Calculated properties

According to DFT-HSE06, LiIO3 [Pna21] has a high-frequency relative permittivity of 3.04, an index of refraction (n) of 1.74, a linear birefringence of 0.135, a below-gap reflectance of 0.073 and an electronic part of the polarisability (αel) of 6.88 Å³ per formula unit. Measurements on LiIO3 (P63) find an electronic permittivity of 3.61 (in the basal plane, measured optical dielectric tensor) and a refractive index of 1.86 (single crystal). Measurements on LiIO3 (α, P63) find a size of the birefringence of 0.15 (single crystal, approximate, no - ne).
At the r2SCAN and r2SCAN+rVV10 level, cubic Ca12Bi4PN3 [Im-3m, no. 229] shows a high-frequency relative permittivity of 10.4, a lattice contribution to the permittivity ε_latt of 18.2, an index of refraction (n) of 3.23, a linear birefringence of 0.000, a below-gap reflectance of 0.278 and an electronic part of the polarisability (αel) of 90.1 Å³ per formula unit.